compound; symmetry; measured; functional; remark; longitudinal elastic wave velocity [km/s]; S-wave velocity VS [km/s]; Debye temperature [K]
K; Im-3m; longitudinal speed of sound = 2.275 km/s (298 K, quasi-isotropic), transverse speed of sound = 1230 m/s (at 12 MHz), Debye temperature = 100 K (approximate value); PBEsol; -; 2.45; 1.20; 90.4
YAuGe; P63mc; Debye temperature = 289 K (calorimetric, T^3 term of the low-temperature specific heat); rVV10; -; 3.97; 2.13; 254
skutterudite IrSb3; -; longitudinal speed of sound = 4675 m/s (skutterudite, 298 K, ultrasonic), transverse speed of sound = 2717 m/s (skutterudite, 298 K, ultrasonic), Debye temperature = 303 K (skutterudite); AM05; -; 4.57; 2.63; 297
As2 Li1 Sn2; R-3m, #166; -; vdW-DF2; -; 2.77; 1.30; 108
rock-salt NiO; -; longitudinal speed of sound = 6.58 km/s (298 K), transverse speed of sound = 3.68 km/s (293 K), Debye temperature = 595 K (NaCl structure, calorimetric); r2SCAN; -; 7.19; 3.85; 611
cassiterite (SnO2); -; longitudinal speed of sound = 6.91 km/s (rutile, polycrystal), transverse speed of sound = 3.81 km/s, Debye temperature = 555 K (single crystal, from elastic constants, from ultrasonic elastic constants); vdW-DF2; -; 6.32; 3.48; 476
rock-salt KCl; Fm-3m, #225; longitudinal speed of sound = 3.947 km/s (rock salt, single crystal, 298 K, Hill average of single-crystal elastic constants, ultrasonic pulse), transverse speed of sound = 2.18 km/s (sylvite), Debye temperature = 230 K (sylvite); SCAN; -; 4.26; 2.38; 243
scheelite-type SrMoO4; -; longitudinal speed of sound = 5.079 km/s (Hill average from single-crystal elastic constants, ultrasonic pulse), transverse speed of sound = 2.83 km/s (298 K, Hill average from single-crystal elastic constants, ultrasonic pulse), Debye temperature = 252 K (scheelite, from elastic constants); BLYP; -; 4.76; 2.59; 342
hawleyite (CdS); -; "CdS (P63mc): longitudinal speed of sound = 4.5 km/s (300 K); CdS (hexagonal, class 6mm, P63mc): transverse speed of sound = 1800 m/s (piezoelectrically stiffened shear mode v4D); CdS (wurtzite, P63mc): Debye temperature = 219 K (0 K)"; MS2; -; 4.18; 1.89; 213
CuInTe2; I-42d; longitudinal speed of sound = 3.516 km/s (polycrystal, 295 K, ultrasonic pulse-echo), transverse speed of sound = 1.85 km/s (at room temperature, by ultrasonic pulse-echo, on a polycrystal), Debye temperature = 195 K (chalcopyrite); MS2; -; 3.61; 1.87; 200
orthorhombic ZnSb; Pbca; longitudinal speed of sound = 4.088 km/s (polycrystal, 295 K, ultrasonic pulse-echo), transverse speed of sound = 2.206 km/s (polycrystal, 295 K, ultrasonic pulse-echo), Debye temperature = 248 K (orthorhombic ZnSb, single crystal, calorimetric, heat capacity); rev-vdW-DF2; -; 3.73; 2.15; 243
zinc-blende InP; -; longitudinal speed of sound = 4.99 km/s, transverse speed of sound = 3.1 km/s (zincblende, 300 K), Debye temperature = 412 K (sphalerite, 140 K, calorimetric, from heat capacity at the stated temperature); revPBE+D3; -; 4.73; 2.52; 283
cubic CaF2; -; longitudinal speed of sound = 6.68 km/s (fluorite), transverse speed of sound = 3.67 km/s (295.5 K, Hill average of single-crystal constants), Debye temperature = 470 K (fluorite); r2SCAN+D3; -; 6.84; 3.73; 520
bcc Mo; -; longitudinal speed of sound = 6.48 km/s, transverse speed of sound = 3.47 km/s (ultrasonic), Debye temperature = 380 K (approximate value); optB88-vdW; -; 6.42; 3.38; 447
face-centered cubic Rh; -; longitudinal speed of sound = 6 km/s, transverse speed of sound = 3465 m/s (polycrystal, 293 K), Debye temperature = 480 K (fcc); PBE+D3; -; 6.37; 3.67; 505
fluorite-type AuIn2; -; Debye temperature = 187 K (CaF2 type, calorimetric, extrapolated to 0 K); rev-vdW-DF2; -; 2.91; 1.36; 157
Ba2 Cl2 Cu3 O4; I4/mmm, #139; -; vdW-DF3-opt2; -; 4.21; 2.19; 254
Eu; Im-3m, #229; Eu (bcc, Im-3m): Debye temperature = 127 K (0 K); optB86b-vdW; -; 2.13; 1.22; 111
C2 La1 Ni1; Amm2, #38; Debye temperature = 445 K (orthorhombic Amm2, calorimetric, low-temperature specific heat); r2SCAN; -; 6.16; 3.53; 483
zinc-blende HgSe; -; Debye temperature = 151 K (zincblende, from elastic constants, low-temperature limit); revTPSS; -; 2.84; 1.29; 137
Ba2 Bi1 Fe1 S5; Pnma, #62; -; revPBE+D3; -; 3.50; 2.02; 223
B6 Yb1; Pm-3m, #221; Debye temperature = 763 K; r2SCAN+D3; -; 7.04; 3.98; 564
galena (PbS); Fm-3m; longitudinal speed of sound = 3.77 km/s (galena, mean value for mineral), transverse speed of sound = 1.9 km/s (300 K, ultrasonic pulse-echo), Debye temperature = 229 K (from elastic constants); AM05; -; 3.64; 2.06; 223
C1 S1 Ti2; P63/mmc, #194; longitudinal speed of sound = 8200 m/s (polycrystal), transverse speed of sound = 5248 m/s (polycrystal), Debye temperature = 765 K (hexagonal 211 MAX phase, ceramic, calorimetric, specific heat); LDA; -; 9.17; 5.58; 803
rhombohedral Bi; R-3m, #166; longitudinal speed of sound = 2200 m/s, or 2.2 km/s (polycrystal), transverse speed of sound = 1.1 km/s (293 K, isotropic solid), Debye temperature = 120 K (approximate value); rVV10; -; 2.38; 1.25; 120
FeGa3; P42/mnm; Debye temperature = 382 K (single crystal, calorimetric, T^3 term of heat capacity below 3 K); BEEF-vdW; -; 5.13; 3.05; 393
KI; Fm-3m; longitudinal speed of sound = 2.62 km/s (at 298 K), transverse speed of sound = 1.387 km/s (rock salt, single crystal, 298 K, Hill average of single-crystal constants, ultrasonic pulse), Debye temperature = 132 K (rocksalt, calorimetric, low-temperature limit); revTPSS; -; 2.43; 1.37; 123
rutile NiF2; P42/mnm; longitudinal speed of sound = 6.147 km/s (rutile, 300 K, isotropic Hill average from single-crystal elastic constants, ultrasonic pulse), transverse speed of sound = 3.088 km/s (rutile, 300 K, isotropic Hill average from single-crystal elastic constants, ultrasonic pulse), Debye temperature = 461.9 K (rutile, 300 K, from elastic constants, from Hill average sound velocities at room temperature, ultrasonic pulse); PBE+D3; D3 may have made this false; 5.93; 2.87; 416
Ag1 Gd1 Ge1; P-62m, #189; -; vdW-DF2; -; 3.60; 2.02; 233
beta-brass (CuZn); Pm-3m, #221; Debye temperature = 288 K (from elastic constants, low-temperature elastic constants); AM05; -; 4.64; 2.11; 271
rock-salt ZrC; -; longitudinal speed of sound = 8.24 km/s (298 K), Debye temperature = 617 K (NaCl type, 298 K, diffraction, X-ray Debye-Waller factors); vdW-DF-cx; -; 8.30; 5.04; 707
LiCa3OsO6; R-3c; -; RPBE; -; 5.61; 3.17; 445